When Fe7Al in No. 225 is calculated with PBEsol, the average volume per atom is 11.3 Å3/atom.
We ran r2SCAN on Ni7GaAs2 in No. 139 and found that its average volume per atom is 12.3 Å3/atom.
We ran SevenNet-l3i5 (machine-learned potential) on Ag4In3Sn2Sb in No. 156 and found that its average volume per atom is 25.0 Å3/atom.
When NiAgCuAl in Pmmm (+3% biaxial strain in the (001) plane) is calculated with r2SCAN, the average volume per atom is 13.4 Å3/atom.
We ran PET-OMat-S (machine-learned potential) on Mg3SnGe5P6 in No. 8 and found that its average volume per atom is 19.9 Å3/atom.
When Pb2BiNbO6 in C2/m is calculated with PBEsol, the average volume per atom is 14.8 Å3/atom.
We ran vdW-DF3-opt2 on Xe in No. 194 and found that its average volume per atom is 57.1 Å3/atom.
We ran r²SCAN+SOC on TaCu3 in No. 225 and found that its average volume per atom is 13.0 Å3/atom.
When BaSrAg2Au2Sn2Se8 in P2 (-1% biaxial strain in the (001) plane) is calculated with r2SCAN, the average volume per atom is 28.5 Å3/atom.
We ran EAM (force field) on D0a MoNi3 (+0.8% biaxial strain parallel to (001)) and found that its average volume per atom is 12.0 Å3/atom. Experimentally, unstrained MoNi3 (Pmmn) has a volume of 11.90 Å³/atom (diffraction).
We ran r2SCAN on Lu3PBi2 in No. 164 (-2.25% biaxial strain parallel to (0001)) and found that its average volume per atom is 25.9 Å3/atom.
We ran PBEsol on CdMoF6 in R-3 and found that its average volume per atom is 15.4 Å3/atom.
We ran rev-vdW-DF2 on HfTaSnTe6 in P3m1 (-1.5% uniaxial strain along [1-100]) and found that its average volume per atom is 29.5 Å3/atom.
When TaPb2 in No. 70 is calculated with PBEsol, the average volume per atom is 23.6 Å3/atom.
When Ba2Cu4Sn3Bi in No. 115 is calculated with HSE06, the average volume per atom is 24.4 Å3/atom.
We ran PET-MAD-S 1.6+D3(BJ) (machine-learned potential) on Zr2PtS6 in No. 162 (-1% biaxial strain parallel to (0001)) and found that its average volume per atom is 21.7 Å3/atom.